Calculated properties

Q: What does r2SCAN+D3(BJ) give for a sheet of GeSe2 (P-3m1) (4 layers thick)?
A: The ionization potential is 5.86 eV.

Q: What does HSE06@PBE give for HfSnO4(100) (Cmmm) (d_slab = 13.6 Å)?
A: The ionization potential is 8.75 eV.

Q: What does hybrid DFT (HSE06) give for a sheet of AuBr?
A: The ionization potential is 5.93 eV.

Task: estimate the DFT-LDA result for a sheet of 2H-SnS2 (P-3m1) (layer number N = 1).
Answer: ionization potential 6.81 eV
In the lab, SnS2 (P-3m1) shows an ionisation energy of 6.44 eV (single crystal, 300 K, slight surface contamination, possible band bending, XPS).

Task: estimate the DFT (PBE) result for a sheet of CdI2-type GeI2 (P-3m1) (1 layer).
Answer: ionization potential 5.83 eV

Task: estimate the DFT (r2SCAN) result for a sheet of Pt2SSe3 (P2/m) (2 layers thick).
Answer: ionization potential 5.35 eV

Task: estimate the DFT (PBE) result for MgZnSe2(11-20) (R3m) (d_slab = 16.6 Å).
Answer: ionization potential 5.91 eV

Q: What does PBEsol+D3(BJ) give for a sheet of Sb2Se3 (Pnma) (layer number N = 1)?
A: The ionization potential is 5.21 eV.
In experiments on Sb2Se3 (orthorhombic, Pbnm setting, Pnma), the ionisation energy is 5.13 eV ((100) face, XPS valence band edge and secondary electron cut-off).